Simulation summary

Formula & Space group & System & Method & Remark & Result & lab value \\
\hline
AlB2-type scandium diboride & - & - & BEEF-vdW & - & bulk modulus 194 GPa & bulk modulus 196 GPa (powder, high-pressure X-ray diffraction) \\
pyrochlore Sn₂Ta₂O₇ & - & r²SCAN-relaxed geometry & LC-ωPBE & - & computed Eg (direct) 7.30 eV & - \\
fluorite CdF2 & Fm-3m & - & DFT (LDA) & - & electronic part of the relative permittivity (εel) 2.94 & electronic permittivity 2.4 (fluorite, 80 K) \\
rocksalt strontium telluride & - & - & SCAN & - & C33 88.2 GPa; C44 16.7 GPa; C66 16.7 GPa & - \\
orthorhombic Ba₃Dy₂P₄S₁₆ & No. 60 & - & BEEF-vdW & - & unit cell dimension a 19.504 Å; lattice constant b 10.456 Å; c-axis lattice parameter 12.837 Å & a = 19.112, b = 10.265, c = 12.602 Å (293 K, diffraction, on the paper's own axes) \\
tetragonal iron trigallide & No. 136 & r²SCAN-relaxed geometry & DD-r2SCANH with spin-orbit coupling & - & computed energy band gap 0.81 eV & - \\
orthorhombic Cs₂HgSn₃Se₈ & No. 19 & - & B3LYP & it relaxed far from the starting structure & computed energy band gap 2.51 eV & band gap 1.96 eV (orthorhombic) \\
hexagonal SrIn₂As₂ & No. 194 & - & LAK & - & bulk modulus 48 GPa & - \\
YInO3 & P63cm & - & HSE06+D3 & - & computed Eg (direct) 4.00 eV & - \\
ulexite (NaCaB₅O₆(OH)₆·5H₂O) & - & - & HSEsol & - & C33 72.0 GPa; C44 19.7 GPa; C66 14.7 GPa & - \\
P-phase NaNbO3 & Pbcm & on the r2SCAN structure & G0W0@r2SCAN, plus r2SCAN's shift by spin-orbit coupling & - & computed energy band gap 4.17 eV & band gap 3.3 eV (perovskite) \\
ZB indium(III) arsenide & - & - & vdW-DF-cx & - & C33 76.1 GPa; C44 34.2 GPa; C66 34.2 GPa & C44 39.5 GPa (cubic, single crystal, 298 K) \\
delafossite LaCuO₂ & No. 166 & - & PBE0 & - & computed Eg (direct) 4.69 eV & - \\
monoclinic NbS₂Cl₂ & No. 12 & geometry optimized at the r²SCAN+rVV10 level & G0W0 and the Bethe-Salpeter equation, for the lowest exciton, which may be dark or indirect & - & computed optical gap 2.19 eV & band gap 1.89 eV (single crystal, 298 K, indirect, optical absorption) \\
YAlO3 & Pnma & - & vdW-DF3-opt2 & - & computed energy band gap 5.65 eV & - \\
α-samarium & No. 166 & - & hybrid DFT (HSE06) & - & cell volume per atom 35.2 Å³/atom & volume 33.12 Å³/atom (diffraction) \\
ThCr2Si2-type BaPd2As2 & I4/mmm & - & optB86b-vdW & - & cell volume per atom 21.1 Å³/atom & - \\
zincblende zinc sulphide & No. 216 & - & MS2 & - & C33 108 GPa; C44 49.4 GPa; C66 49.4 GPa & C44 43.6 GPa (sphalerite, single crystal, 298 K) \\
tetragonal Na₅Al₃F₁₄ & No. 128 & - & vdW-DF2 & - & cell volume per atom 12.1 Å³/atom & volume 11.63 Å³/atom (diffraction) \\
geikielite (MgTiO3) & R-3 & - & revPBE+D3, under hydrostatic pressure & - & bulk modulus 168 GPa & bulk modulus 161 GPa (single crystal, high-pressure single-crystal X-ray diffraction) \\
cubic yttria & - & r²SCAN-relaxed geometry & PBE0 & - & computed energy band gap 6.37 eV & band gap 5.6 eV (approximate) \\
A15 Mo3Si & Pm-3n & - & OFR2 & - & bulk modulus 268 GPa & - \\
LaB6 & Pm-3m & - & HSE06+D3 & - & C33 523 GPa; C44 98.9 GPa; C66 98.9 GPa & C44 90.1 GPa (single crystal, 300 K, sound velocity) \\
L12 ZrRh3 & Pm-3m & - & DFT (r2SCAN) & - & bulk modulus 229 GPa & - \\